Relaxed structures from a DFT study of Zr on Si's site in Si3N4 (P63/m)

They can include metastable forms and reference structures, such as a clean host or a free molecule. Learned potentials proposed many of the starting structures, and made any amorphous part.

A periodic cell (N48Si35Zr, charge -3, atomic moments summing to 0.5 μB), relaxed in r2SCAN with forces of up to 0.28 eV/Å left:
84
Lattice="3.8028 -6.5866 5.8122 -7.6055 0 5.8122 -3.8028 -6.5866 -5.8122" pbc="T T T"
N -2.791 -8.737 -2.201
N -6.394 -6.417 -2.179
N -2.29 -4.516 -2.135
Si -3.958 -4.064 -2.091
N -1.069 -11.102 -1.039
Si -3.621 -9.262 -0.767
N -1.48 -6.73 -0.756
Si -6.253 -5.469 -0.77
N -5.192 -8.53 -0.746
N -9.035 -6.788 -0.735
Si -1.531 -5.019 -0.712
N -1.384 -2.011 -0.739
N -4.799 -4.511 -0.644
N -2.767 -8.739 0.646
N -7.594 -8.766 0.705
N 0.043 -8.403 0.693
Si -5.996 -8.094 0.726
Si -8.98 -7.712 0.726
Si -1.409 -7.626 0.726
N -6.229 -6.384 0.739
N -3.841 -2.283 0.722
Si -2.251 -1.611 0.716
Zr -0.6 -10.358 0.839
N -2.381 -4.587 0.75
Si -4.013 -3.982 0.757
Si -2.371 -11.937 1.99
Si -3.503 -9.314 2.148
Si -5.389 -11.664 2.181
N -3.842 -10.986 2.201
N -5.124 -8.537 2.165
N -8.995 -6.78 2.19
N -1.506 -6.754 2.214
Si -6.23 -5.442 2.188
Si 1.431 -5.417 2.239
Si -9.191 -5.039 2.168
Si -1.566 -5.038 2.211
N -4.799 -4.471 2.202
N -7.572 -4.381 2.216
N 0.028 -4.382 2.19
Si -7.394 -2.67 2.185
Si 0.21 -2.663 2.173
N -1.393 -2.008 2.18
N -0.8 -11.582 2.544
N -6.201 -11.182 3.616
Si -7.783 -10.495 3.555
N -0.021 -8.882 3.61
N -7.587 -8.763 3.61
N -2.798 -8.77 3.649
Si -5.983 -8.103 3.627
Si 1.556 -8.115 3.619
Si -1.379 -7.795 3.606
Si -8.983 -7.725 3.636
N 1.314 -6.416 3.641
N -2.425 -4.599 3.644
Si -3.999 -3.909 3.618
N -6.577 -2.168 3.636
N -3.817 -2.212 3.596
Si -2.245 -1.48 3.616
Si -5.169 -1.14 3.626
N -6.185 -6.375 3.654
Si -5.403 -11.629 5.113
N -3.791 -10.972 5.086
Si -3.595 -9.271 5.089
N -5.149 -8.518 5.085
N -1.431 -6.826 5.07
Si -6.168 -5.406 5.101
Si -1.597 -5.095 5.083
N -7.543 -4.375 5.13
N -4.794 -4.374 5.053
N -0.059 -4.375 5.061
Si -7.387 -2.655 5.084
Si 1.38 -5.363 5.25
N -6.148 -11.19 6.55
N -2.783 -8.778 6.543
Si -5.964 -8.007 6.538
Si -1.373 -7.766 6.528
N 1.247 -6.551 6.52
N -2.435 -4.636 6.528
Si -3.995 -3.897 6.502
N -6.587 -2.146 6.538
N -6.029 -6.283 6.554
N -4.801 -4.36 7.924
N -5.152 -8.523 7.99
N -1.452 -6.81 7.972
